DFT results

Na₂MnCl₄ (space group #55) by HSE06 => calculated smallest valence-to-conduction band separation at the same k-point 5.22 eV
Rb₃AsO₃S (space group #11) by HSE06 => calculated smallest valence-to-conduction band separation at the same k-point 4.65 eV, calculated SOC-corrected band gap 4.65 eV
Au₂GeTe₂ (space group #14) by HSE06 => calculated smallest valence-to-conduction band separation at the same k-point 0.78 eV, calculated SOC-corrected band gap 0.66 eV, calculated Eg^dir (with SOC) 0.72 eV
Ra₂ScIrO₆ (space group #225) by HSE06 => calculated smallest valence-to-conduction band separation at the same k-point 1.04 eV
Ba₂ScPuO₆ (space group #2) by HSE06 => calculated smallest valence-to-conduction band separation at the same k-point 2.95 eV
GdBi₂O₄Cl (space group #123) by HSE06 => calculated smallest valence-to-conduction band separation at the same k-point 2.75 eV, calculated SOC-corrected band gap 2.20 eV; vs lab value: band gap = 2.34 eV (powder, diffuse reflectance)
La₄O₄Se₃ (space group #38) by HSE06 => calculated smallest valence-to-conduction band separation at the same k-point 2.28 eV, calculated SOC-corrected band gap 2.23 eV; vs lab value: band gap = 1.89 eV (diffuse reflectance), optical gap = 1.9 eV (roughly, at an unstated temperature, by diffuse reflectance)
RhNb3(PO4)6 (space group R3) by HSE06 => calculated smallest valence-to-conduction band separation at the same k-point 3.35 eV, calculated SOC-corrected band gap 3.23 eV, calculated Eg^dir (with SOC) 3.23 eV